First-principles data

ordered Mg0.5Zn0.5O in #115 (+0.8% biaxial strain in the (100) plane) was studied in GGA-PBEsol, where its electron effective mass equals 0.26 m_e.
white tin (Sn) was studied in r2SCAN meta-GGA, where its volume equals 27.5 Å³/atom. As measured, it has a volume of 27.05 Å³/atom (diffraction).
Within GGA-PBE, rock-salt MgO is found to have an electron effective mass of 0.35 m_e.
WHfCN in #156 was studied in r2SCAN meta-GGA, where its volume equals 11.2 Å³/atom.
MoGeSi in #129 was studied in GGA-PBEsol, where its formation energy equals -0.42 eV/atom.
TaP in #187 was studied in GGA-PBEsol, where its density of states within about 0.2 eV of the Fermi level equals 0.145 states/eV per atom, its Drude plasma energy (mean over directions) equals 2.130 eV, its Drude plasma energy (in the basal plane) equals 1.906 eV, its Drude plasma energy (along c) equals 2.520 eV, its resistivity times mean free path, ρλ (mean over directions) equals 50.96 10⁻¹⁶ Ω m² and its resistivity times mean free path, ρλ (in the basal plane) equals 59.47 10⁻¹⁶ Ω m².
Zn2SrAs2 in #164 was studied in PET-OMAD-S (machine-learned potential), where its elastic constant C44 equals 29.80 GPa, its Poisson's ratio (Hill average) equals 0.249, its longitudinal speed of sound in a polycrystal equals 4.308 km/s, its transverse speed of sound in a polycrystal equals 2.491 km/s and its elastic Debye temperature equals 294.6 K.
Within GGA-PBEsol, YRbS2 in #166 is found to have a volume of 26.4 Å³/atom. Experimentally, it has a volume of 26.95 Å³/atom (302 K, diffraction).